Simulation summary

wolframite-type scandium orthotantalate in P2/c
functional: r2SCAN
average nearest-neighbor distance at the 6-coordinate Sc site: 2.123 Å

Al2NP in Cm
functional: PBEsol
cell volume per atom: 14.7 A^3/atom

AlNaO$_4$Si in I-4, I-4 site ordering, fraction of unlike pairs = 33%
functional: HSE06+BSE
binding energy E$_{bind}$ of the lowest momentum-direct exciton: 0.921 eV
n(589 nm) with excitonic effects: 1.598
experiment: AlNaO4Si (high carnegieite, cubic): refractive index = 1.51 (at 589 nm, high-temperature form)

Co$_3$Ni$_2$Y in P6/mmm, ↑↑↓
functional: PBEsol
theoretical E$_{gap}$: 0.00 eV

La$_2$Ni$_3$Pt in R-3m
functional: HISS
remark: without LO-TO splitting
top zone-centre optical mode: 220 cm⁻¹

AlN$_2$Sc in C2/m, cell parameters taken from GaAlN$_2$
functional: PBEsol
remark: without LO-TO splitting
top zone-centre optical mode: 806 cm⁻¹

F$_{14}$In$_2$SbSc$_3$ in Imm2
functional: r2SCAN
cell volume per atom: 15.2 A^3/atom

Al$_7$PSb$_6$ in I-4m2, +0.5% [100] uniaxial strain
functional: WC
theoretical minimum direct band gap: 0.793 eV

C6H9N3S2 in P21, +2.4% biaxial strain in the (001) plane, other dimensions held
functional: r2SCAN+D3(BJ)
conduction-band effective mass: 2.84 mₑ

Al$_4$GaN$_8$Sc$_3$ in Cm, (010) plane strained biaxially by +2%
functional: PBEsol
theoretical E$_{gap}$: 2.95 eV

CsCl-type ruthenium monosilicide
functional: HSE06
remark: doubtful: the k-mesh, or the interpolation on it, may be too coarse
density of states N(E) averaged over approximately E$_F$ ± 0.2 eV: 0.064 states/eV per atom

MnPd$_8$ in I4/mmm, (110) plane strained biaxially by -1.5%
functional: PBEsol
net spin moment: 0.57 μ_B/atom

Ca4Ir4Ga2SiGe in I4mm
functional: r2SCAN
density of states N(E) averaged over approximately E$_F$ ± 0.4 eV: 0.397 states/eV per atom

Pb2HfTiO6 in P4/mmm, P4/mmm order with 33% unlike pairs
functional: PET-MAD-S 1.6 (machine-learned potential)
energy difference ΔE with respect to the Fm-3m ordered configuration: 11.91 meV atom⁻¹

MoP in P-6m2, +3.6% shear strain between [11-20] and [0001]
functional: HSE06
theoretical E$_{gap}$: 0.00 eV
experiment: unstrained MoP (P-6m2): band gap = 0 eV (a metal, no gap)

ZrCrAl6 in P4/mmm
functional: r2SCAN
remark: doubtful
Voigt–Reuss–Hill shear modulus: 90.53 GPa
Young's modulus (Voigt–Reuss–Hill average): 211.3 GPa
elastic constant C$_{11}$: 197.5 GPa
elastic constant C$_{12}$: 74.68 GPa
elastic constant C$_{13}$: 46.76 GPa
elastic constant C$_{33}$: 221.2 GPa